Q: What does DFT (PBE) give for LuY3O6 (R3) (biaxially strained by +3.6% in the (0001) plane)?
A: The strain normal to the (0001) plane is -3.176 %.

Q: What does DFT (PBE) give for Ge11Si (Cm)?
A: The lowest optical phonon at the zone centre (negative if imaginary) is 56.01 cm⁻¹.

Task: estimate the HSE06@PBE result for GaAl2BAs4 (P-42m).
Answer: calculated band gap 1.2 eV

Task: estimate the SevenNet-l3i5 (machine-learned potential) result for MoHfN2 (P-3m1) (biaxially strained by +0.8% in the (11-20) plane).
Answer: volume 11 Å³ per atom

Task: estimate the DFT (PBE) result for SnInAu9Sb (P4mm).
Answer: density of states within about 0.4 eV of the Fermi level 0.339 states/eV per atom

Task: estimate the DFT (PBEsol) result for YLa3O6 (Pm) (biaxially strained by -0.5% in the (001) plane).
Answer: volume 15 Å³ per atom

Task: estimate the DFT (PBE) result for BaSrHfSnO6 (F-43m).
Answer: electron effective mass 0.35 electron masses

Task: estimate the PET-MAD-S 1.6 (machine-learned potential) result for SnC3Si (R3m).
Answer: lowest optical phonon at the zone centre (negative if imaginary) 76.00 cm⁻¹

Q: What does PET-MAD-S 1.6 (machine-learned potential) give for willemite-II trisilicon tetranitride (+2.25% [001]/[110] shear strain)?
A: The energy relative to the unstrained cell is 3.265 meV/atom and the shear stress is 4.914 GPa.

Task: estimate the DFT-LDA result for HfZrVSe6 (P3m1).
Answer: density of states within about 0.2 eV of the Fermi level 0.340 states/eV per atom, spin polarisation near the Fermi level 52.57 % and largest spin moment on one atom 1.122 μB

Q: What does HSE06@PBE give for ordered GaSe0.5S0.5 (P-6m2) (biaxially strained by -2.4% in the (0001) plane)?
A: The calculated smallest direct gap is 2.677 eV.

Q: What does PBE+U give for Rh5FeGd2C2 (P4/mbm)?
A: The largest spin moment on one atom is 6.910 μB.

Task: estimate the DFT (PBEsol) result for MnCaSb2 (I4/mmm) (P = 8 GPa).
Answer: volume 21 Å³ per atom

Q: What does DFT (PBEsol) give for Zr2HfSiO8 (P-4m2) (at the lattice parameters of HfZr2TiO8)?
A: The calculated band gap is 1.3 eV.

Q: What does DFT (PBE) give for Ruddlesden-Popper ZrBa2O4 (I4/mmm)?
A: The calculated smallest direct gap is 3.239 eV.

Q: What does HSE06@PBE give for Al2GaInN4 (Pm) (+1.5% [100] uniaxial strain)?
A: The calculated smallest direct gap is 2.736 eV.

Q: What does SevenNet-0 (machine-learned potential) give for WC-type molybdenum mononitride (P-6m2)?
A: The energy relative to the P63mc structure is 63.57 meV/atom.

Q: What does rigid-ion Morse (force field) give for ordered Ge0.5Si0.5O2 (P21212) (biaxially strained by +1.2% in the (100) plane)?
A: The energy relative to the unstrained cell is 4.526 meV/atom and the mean in-plane stress, positive in tension is 6.673 GPa.

When Au5Rb (P6/mmm) is measured, the volume is 21.29 Å³/atom (diffraction).
Task: estimate the r2SCAN meta-GGA result for Au5Rb (P6/mmm).
Answer: volume 22 Å³ per atom

Task: estimate the PBE0@PBE result for ordered Ga0.5Al0.5N (P3m1).
Answer: calculated band gap 4.6 eV

Measurements on Al2O3 (amorphous) find an electronic permittivity of 3.2. Measurements on Al2O3 (phase not stated) find a size of the birefringence of 0.008. Measurements on Al2O3 (sapphire, R-3c) find a refractive index of 1.755 (at 1000 nm).
Task: estimate the DFT (PBEsol) result for aluminum(III) oxide (R3m).
Answer: lowest optical phonon at the zone centre (negative if imaginary) 225.7 cm⁻¹, mean electronic relative permittivity 3.293, long-wavelength refractive index (mean over directions) 1.815 and birefringence (extraordinary less ordinary index) -0.037

Task: estimate the HSE06@PBE result for Ge3Si3N8 (Pm) (-2% biaxial strain in the (010) plane).
Answer: calculated smallest direct gap 5.239 eV

Q: What does DFT (PBEsol) give for Hg2CdTe3 (Imm2)?
A: The bulk modulus is 42 GPa.

Task: estimate the DFT (PBE) result for GeSiN2O (P21).
Answer: shortest distance from Ge to its first shell of neighbours 1.777 Å and longest distance from Ge to its first shell of neighbours 1.852 Å